compound	symmetry	system	functional	remark	result	observed
rhombohedral Ba₂BiTaO₆	-	Co_Bi center, substitution level 1/4	PBEsol	doubtful: the moment doesn't fit the electron count, so bands are partly filled on this k-mesh	computed widest gap near the Fermi level 0.926 eV; computed gap between filled and empty levels 0.000 eV	Ba2BiTaO6 (R-3): band gap = 3.2 eV (film, 40 nm, optical absorption)
monoclinic Ge₂S₃Se	Cm	As_Se center, substitution level 1/6	HISS	-	computed widest gap near the Fermi level 2.425 eV; computed gap between filled and empty levels 2.425 eV; net spin moment of the cell 1 μB; largest spin moment on one atom 0.470 μB	-
tetragonal Cd₄ZnSeTe₄	I-4m2	Te_Cd× center (next to 2 Se and 2 Te), 30 atoms per supercell	HSE06	-	computed widest gap near the Fermi level 0.718 eV; computed gap between filled and empty levels 0.718 eV; net spin moment of the cell 2 μB; largest spin moment on one atom 0.685 μB	-
monoclinic Mg₄Zn₄S₇Se	Pm	-	HSE06	-	computed widest gap near the Fermi level 3.242 eV; computed gap between filled and empty levels 3.242 eV	-
GaAl2P3	P31m	-	r2SCAN+D3(BJ)	-	computed widest gap near the Fermi level 1.997 eV; computed gap between filled and empty levels 1.997 eV	-
monoclinic Zr₂TiSn₂Se₁₀	C2/m	Ti_Zr× center, 30 atoms per supercell	GW (G0W0 from r2SCAN)	-	computed widest gap near the Fermi level 0.812 eV; computed gap between filled and empty levels 0.812 eV	-
Cu₂TeCl₆	-	2D slab	HSE06	-	computed widest gap near the Fermi level 2.620 eV; computed gap between filled and empty levels 2.620 eV	-
BeTe	P42/mnm	S substituting for Te, 1 in 16	HSE06	-	computed widest gap near the Fermi level 2.588 eV; computed gap between filled and empty levels 2.588 eV	undoped BeTe (zincblende, F-43m): band gap = 2.7 eV
trigonal ScGa₂Al₃N₆	P3m1	-	DD-r2SCANH	-	computed widest gap near the Fermi level 4.584 eV; computed gap between filled and empty levels 4.584 eV	-
monoclinic Cd₂Zn₂S₃Se	P2	-	r2SCAN+D3(BJ)-ATM	-	computed widest gap near the Fermi level 1.814 eV; computed gap between filled and empty levels 1.814 eV	-
Ga5PAs3Sb	Cm	Sn substituting for Sb, 1 in 5	HSE06	-	computed widest gap near the Fermi level 0.729 eV; computed gap between filled and empty levels 0.000 eV	-
tetragonal Sc₆GaN₇	I4/mmm	-	HSE06	-	computed widest gap near the Fermi level 1.065 eV; computed gap between filled and empty levels 1.065 eV	-
wurtzite-derived ZnSiN₂	-	-	GW (G0W0 from r2SCAN)	-	computed widest gap near the Fermi level 5.129 eV; computed gap between filled and empty levels 5.129 eV	-
tetragonal ZnGa₂SnN₄	I-4	-	HSE06	-	computed widest gap near the Fermi level 1.953 eV; computed gap between filled and empty levels 1.953 eV	-
baryte (BaSO₄)	-	-	HSE06	-	computed widest gap near the Fermi level 8.117 eV; computed gap between filled and empty levels 8.117 eV	-
tetragonal Zn₄S₃Te	P-4m2	Zn_Te× center, 32 atoms per supercell	EV93	-	computed widest gap near the Fermi level 0.800 eV; computed gap between filled and empty levels 0.800 eV	-
chalcopyrite CdSnP₂	-	Sc_Cd center, substitution level 1/8	SOGGA	-	computed widest gap near the Fermi level 0.591 eV; computed gap between filled and empty levels 0.000 eV	undoped CdSnP2 (chalcopyrite, I-42d): band gap = 1.15 eV
trigonal RbCrS₂O₈	P-3	Se_S center, substitution level 1/6	PBEsol	-	computed widest gap near the Fermi level 1.858 eV; computed gap between filled and empty levels 1.858 eV	-
beta-V₂O₅	-	Se_V center (4-fold site), substitution level 1/8	DD-r2SCANH	doubtful	computed widest gap near the Fermi level 1.602 eV	undoped V2O5 (Pmmn): band gap = 2.23 eV
Y2SSe2	Cmcm	neutral He interstitial, 30-atom cell	HSEsol	-	computed widest gap near the Fermi level 1.349 eV; computed gap between filled and empty levels 1.349 eV	-
rhombohedral Ga₃Al₄As₇	R3	As_Al× center (site 2 of 2), 28 atoms per supercell	CAM-B3LYP	-	computed widest gap near the Fermi level 3.123 eV; computed gap between filled and empty levels 3.123 eV	-
sillimanite (Al₂SiO₅)	Pnma	As_Al center (6-fold site), substitution level 1/8	EV93	-	computed widest gap near the Fermi level 3.705 eV; computed gap between filled and empty levels 3.705 eV	undoped Al2SiO5 (Pnma): band gap = 9.1 eV (single crystal, XPS valence edge plus core-level electron energy loss onset)
rhombohedral PbSnS₂	R-3m	-	B3LYP	-	computed widest gap near the Fermi level 0.782 eV; computed gap between filled and empty levels 0.782 eV	PbSnS2 (Pnma): optical gap = 1.05 eV
SnGeSi2O8	P-4	neutral Ge-on-Si antisite, 24-atom cell	r2SCAN+D3(BJ)-ATM	-	computed widest gap near the Fermi level 4.259 eV; computed gap between filled and empty levels 4.259 eV	-